formula	symmetry	case	observed	theory	remark	result
M'-yttrium orthotantalate	#13	-	formation enthalpy -2067 kJ/mol (M' monoclinic, powder, 298 K, oxide melt solution calorimetry with literature oxide enthalpies)	HSE06	-	E_f -3.41 eV/atom
Ti3GaN2	P63/mmc	-	-	PBEsol+DMFT	-	calculated band gap 0.00 eV
GaPd2Pt	#69	-	-	r2SCAN	-	E_f -0.49 eV/atom
Ca3As2P	#189	uniaxial strain ∥ [0001]: +1.5%	-	SevenNet-0 (machine-learned potential)	-	minimum optical phonon frequency ω_min at the Γ point (imaginary modes negative) 71.42 cm⁻¹
Li2MgZnN2	R3m	-	-	PET-MAD-S 1.6+D3(BJ) (machine-learned potential)	-	elastic stiffness constant C44 117.7 GPa; Poisson's ratio (Voigt–Reuss–Hill average) 0.157; polycrystalline longitudinal sound velocity 8.168 km s⁻¹; shear sound speed (polycrystalline) 5.212 km s⁻¹; Debye temperature (elastic) 801.5 K
Tl2Li3Br5	#12	-	-	PBEsol	-	E_f -1.34 eV/atom
Ge2Bi2Te5	#160	-	Ge2Bi2Te5 (P-3m1): formation enthalpy -210 kJ/mol, or -0.2418 eV/atom (powder, 298 K, EMF of concentration cells)	r2SCAN+rVV10	-	E_f -0.14 eV/atom
GaIn3P2Sb2	#5	+3% (100) biaxial strain, out-of-plane dimension fixed	-	PBEsol	without LO-TO splitting	highest Γ-point phonon frequency 302 cm⁻¹
HfTi2SiO8	Cmm2	-	-	PBEsol	-	effective mass of electrons 1.26 mₑ
Ga2In2AsSb3	#6	-	-	r2SCAN	-	E_f -0.23 eV/atom
NbPtIr4	F-43m	-	-	PBEsol	-	cell volume per atom 15.5 Å³ per atom
ZnCaSrN2	#107	-	-	SevenNet-l3i5 (machine-learned potential)	-	elastic stiffness constant C44 21.87 GPa; Poisson's ratio (Voigt–Reuss–Hill average) 0.295; polycrystalline longitudinal sound velocity 5.131 km s⁻¹; shear sound speed (polycrystalline) 2.768 km s⁻¹; Debye temperature (elastic) 351.2 K
MoTi2C2Si	#156	-	-	r2SCAN	-	D(E) averaged from about 0.4 eV below to about 0.4 eV above E_F 0.395 states/eV per atom
HfMoGa	I4mm	-	-	PBEsol	-	E_f -0.24 eV/atom
Cs3Li2Br5	Imm2	-	-	PBEsol	-	cell volume per atom 32.6 Å³ per atom
Al2Ga2BP5	#160	-	-	r2SCAN	without LO-TO splitting	highest Γ-point phonon frequency 710 cm⁻¹